Simulation summary

According to HSE06 hybrid DFT, hexagonal diamond Si (P63/mmc) (+2% biaxial strain in the (11-20) plane, other dimensions held) (remark: without LO-TO splitting) has a maximum zone-center phonon frequency (no LO-TO splitting) of 508 cm^-1. In experiments on unstrained Si (4-layer polytype, P63/mmc), the highest zone-centre phonon is 516 cm⁻¹ (powder, Raman at room temperature).

According to revM06, TiMgN2 (R-3m) (+3% equibiaxial strain in (0001), other strain components zero) has a calculated direct band gap of 4.294 eV.

According to HSEsol, GaPSiSe (P3m1) (on the lattice of GaPSiS) has a calculated direct band gap of 2.584 eV.

According to r2SCAN meta-GGA, Ga2TeSSe (Cc) has a formation energy per atom of -0.6 eV/atom.

At the DFT (PBEsol) level, Nb4Ni (C2/m) shows a mean atomic volume of 16 Å3/atom.

At the HISS level, CdGeP2 chalcopyrite (-3% (110) biaxial strain) shows a calculated band gap of 1.8 eV. Measurements on unstrained CdGeP2 (I-42d) find a band gap of 1.8 eV (0 K).

At the PET-OMAD-S (machine-learned potential) level, W3Nb5 (P4/mmm) (remark: without LO-TO splitting) shows a maximum zone-center phonon frequency (no LO-TO splitting) of 235 cm^-1.

According to PET-MAD-S 1.6 (machine-learned potential), PtS (P42/m) (uniaxial [110] strain of -1.5%) has a mean atomic volume of 17 Å3/atom. In experiments on unstrained PtS (P42/mmc), the volume is 18.36 Å³/atom (diffraction).

According to r2SCAN meta-GGA, AlBN2 (R3m) (uniaxial [0001] strain of -1.5%) has a cell parameter a of 2.854 Å, a c-axis lattice parameter of 27.48 Å, a density ρ of 3.382 g/cm³, a mean distance to the closest neighbouring atom of 1.644 Å, a shortest Al–X distance (X in the first shell) of 1.794 Å and a longest Al bond length in the first coordination shell of 1.852 Å.

According to HISS, WPtRh (P4/nmm) has a bulk elastic modulus of 305 GPa.

According to r2SCAN meta-GGA, CdZr5 (P4/mmm) has a density ρ of 6.909 g/cm³, a mean distance to the closest neighbouring atom of 3.170 Å, a cell parameter a of 3.178 Å, a c-axis lattice parameter of 13.53 Å and a ⟨dNN⟩ (Cd site, 12-fold coordination) of 3.167 Å.

At the DFT (PBEsol) level, K2AcLaS4 (P2/m) shows a bulk elastic modulus of 38 GPa.

At the r2SCAN meta-GGA level, Zn5CdS4Te2 (Cm) shows a formation energy per atom of -0.8 eV/atom.

At the r2SCAN meta-GGA level, Y3Au2In (P4/mmm) (-1% biaxial strain in the (100) plane) (remark: without LO-TO splitting) shows a maximum zone-center phonon frequency (no LO-TO splitting) of 171 cm^-1.

According to DFT-LDA, Sr2AgLi2NaS4 (Cm) has a harmonic mean of the directional hole effective masses of 0.637 m_e.

At the PET-MAD-S 1.6 (machine-learned potential) level, WLiCs2F6 (Fm-3m) shows a frequency of the lowest Γ-point optical mode (negative values denote imaginary frequencies) of -26.29 cm^-1.

According to PET-MAD-S 1.6 (machine-learned potential), GaY2Sc3N6 (P3m1) has a bulk elastic modulus of 140 GPa.

According to AM05, AlZnPd2 (Fm-3m) has a mean atomic volume of 14 Å3/atom.

According to DFT (PBEsol), TiO2 (Pna21) (uniaxial [010] strain of +2%) has a longest O bond length in the first coordination shell of 1.806 Å and a mean transverse strain ε_trans of -0.880 %.

According to optPBE-vdW, Ga2SiO5 (Cmcm) (remark: doubtful: it includes the strain energy of another functional's geometry) has a formation energy per atom of -2.2 eV/atom.

At the PET-OMAD-S (machine-learned potential) level, SiC (P3m1) shows a frequency of the lowest Γ-point optical mode (negative values denote imaginary frequencies) of 160.6 cm^-1.

According to HSE06 hybrid DFT, wolframite-type TaGaO4 (-1.2% (001) biaxial strain) has a longest Ta bond length in the first coordination shell of 2.100 Å and an out-of-plane strain ε⊥ for the (001) orientation of 0.971 %.

According to N12, ZnHfMg (P4/nmm) has a bulk elastic modulus of 75 GPa.

According to DFT (PBEsol), LaYCo (Immm) (+1.6% uniaxial strain along [100]) has a frequency of the lowest Γ-point optical mode (negative values denote imaginary frequencies) of 55.32 cm^-1.

At the SevenNet-l3i5+D3(BJ) (machine-learned potential) level, MgHg3SSe2Te (Cm) (+1.2% biaxial strain in the (100) plane) (remark: without LO-TO splitting) shows a maximum zone-center phonon frequency (no LO-TO splitting) of 308 cm^-1.

At the DFT-LDA level, AlGa3P2Sb2 (Cmm2) (remark: doubtful) shows a conduction-band effective mass of 0.15 m_e.

At the DFT-LDA level, Zn2KRbSb2 (P-3m1) shows a calculated band gap of 0.7 eV.

According to DFT (PBEsol), Zn3Hg2MgTe6 (P3m1) (uniaxial [0001] strain of -2.4%) has a calculated band gap of 0.4 eV.

At the DFT-LDA level, Au2K3CsAs2 (Pm) (remark: doubtful: it includes the strain energy of another functional's geometry) shows a formation energy per atom of -0.5 eV/atom.

At the B3LYP level, AlGa3NAs3 (Pm) (+1% (001) biaxial strain) shows an elastic strain energy of 2.457 meV atom⁻¹ and a mean in-plane normal stress in the tension-positive convention of 1.783 GPa.

At the DFT (PBEsol) level, RhPt2Mo4Nb (P-4m2) shows a N(E) within ~0.2 eV of EF of 0.891 states/eV per atom, a G_VRH of 77.08 GPa, a Young's modulus E in the Hill approximation of 210.9 GPa, an elastic modulus C11 of 471.5 GPa, an elastic modulus C12 of 137.9 GPa and an elastic modulus C13 of 174.2 GPa.

At the r2SCAN meta-GGA level, NiLaAs (I41md) (constrained to the LaPtAs lattice) shows a N(E) within ~0.2 eV of EF of 0.495 states/eV per atom.